Calculated properties

When Al<sub>4</sub>TeSe<sub>2</sub>S (P3m1) (+1.5% (0001) biaxial strain) is calculated with PBE0, the calculated energy gap is 2.29 eV.
When HfW3Mo2N6 (P-3m1) (at 8 GPa) is calculated with SevenNet-0 (machine-learned potential), the volume per atom is 10.3 A^3/atom.
When CdHgSTe (P3m1) (-0.8% biaxial strain in the (0001) plane) is calculated with GGA-PBEsol, the strain perpendicular to the (0001) plane is 0.658 %.
We ran GGA-PBEsol on a sheet of C (uniaxial strain of +2% in the sheet plane, transverse to the shortest primitive vector, no Poisson relaxation) (remark: doubtful: the k-mesh, or the interpolation on it, may be too coarse) and found that its strain energy per atom is 10.33 meV per atom and its uniaxial membrane stress (negative in compression) is 6.545 N/m.
When AgNO2 (Imm2) (+2.4% uniaxial strain along [100]) is calculated with rev-vdW-DF2, the direction-averaged hole mass m<sub>h</sub> (harmonic mean) is 1.705 mₑ, the strain energy per atom is 0.096 meV per atom and the applied uniaxial stress (σ > 0 for tension) is 0.325 GPa.
When Th5Sn3 (P63/mcm) is calculated with GGA-PBEsol, the incompressibility is 77 GPa.
We ran PBE+U on Ag<sub>2</sub>Ti<sub>7</sub>Cr<sub>2</sub>O<sub>19</sub> (C2/m) and found that its volume per atom is 12.0 A^3/atom.
When Y<sub>2</sub>Al<sub>3</sub>BN<sub>6</sub> (Cm) is calculated with LDA (remark: doubtful), the average electron effective mass is 0.54 mₑ.
We ran GLLB-SC on MgGeO3 (Cm) (+0.5% uniaxial strain along [100]) and found that its calculated minimum direct band gap is 2.389 eV. In the lab, unstrained MgGeO3 (Pbca) shows an optical gap of 5.68 eV (polycrystal, 295 K, diffuse reflectance).
We ran PBE0@PBE on cubic WO<sub>3</sub> (+3% biaxial strain parallel to (001), zero out-of-plane strain) and found that its calculated energy gap is 2.61 eV. Experimentally, unstrained WO3 (P21/c) has a band gap of 2.75 eV.
When CuInSe<sub>2</sub> (P-4m2) is calculated with optB88-vdW, the volume per atom is 25.8 A^3/atom. Experiment gives CuInSe2 (I-42d) a volume of 24.26 Å³/atom (diffraction).
When ordered Hg<sub>3</sub>P<sub>0.5</sub>As<sub>1.5</sub> (R-3m) is calculated with GGA-PBEsol, the formation energy is 0.32 eV per atom.
When TaReS3Se (P3m1) is calculated with GGA-PBEsol (remark: doubtful: it includes the strain energy of another functional's geometry), the formation energy is -0.75 eV per atom.
When Ti<sub>2</sub>SiTe<sub>6</sub> (C2/m) (+1% (001) biaxial strain) is calculated with PBE+D3(BJ), the largest Ti–ligand distance in the first coordination shell is 2.791 angstrom and the strain perpendicular to the (001) plane is -0.834 %.
When AuHO (Aem2) is calculated with optB86b-vdW (remark: doubtful: the gap is so narrow that the bands may be inverted), the average electron effective mass is 0.71 mₑ.
We ran HSE06@PBE on a sheet of MoSTe and found that its calculated minimum direct band gap is 1.974 eV.
When NaAuC<sub>2</sub>N<sub>2</sub> (R-3) is calculated with GGA-PBE, the average electron effective mass is 0.31 mₑ.
When TaRe<sub>2</sub>Mo<sub>2</sub>P<sub>5</sub> (Amm2) is calculated with GGA-PBE, the a-axis lattice constant is 3.175 angstrom, the b is 3.272 angstrom, the unit-cell parameter c is 28.29 angstrom, the D<sub>calc</sub> is 10.17 g/cm³, the average nearest-neighbour interatomic distance is 2.460 angstrom and the smallest first-neighbour distance of tantalum is 2.499 angstrom.
When ordered AlAs<sub>0.5</sub>P<sub>0.5</sub> (R3m) is calculated with PBE+D3(BJ), the volume per atom is 21.5 A^3/atom.
When TiMoC (R3m) is calculated with SevenNet-0 (machine-learned potential), the c<sub>44</sub> is 72.89 GPa, the Poisson's ratio from the Hill-averaged bulk and shear moduli is 0.295, the longitudinal sound velocity v<sub>l</sub> (polycrystalline) is 6.451 km/s, the polycrystalline shear wave velocity is 3.479 km/s and the θ<sub>D</sub> from the mean sound velocity is 495.3 K.
We ran PBE+U on MnGe<sub>2</sub>Cr<sub>2</sub>O<sub>6</sub> (Pnnm) and found that its volume per atom is 12.8 A^3/atom.
When FeTaS<sub>4</sub> (Cmmm) is calculated with GGA-PBE, the volume per atom is 18.3 A^3/atom.
When Sc8InGaN10 (P-1) is calculated with MACE-MPA-0 (machine-learned potential), the incompressibility is 189 GPa.
We ran HSE06@PBE on Li<sub>2</sub>SeO<sub>3</sub> (Cc) and found that its calculated energy gap is 5.01 eV.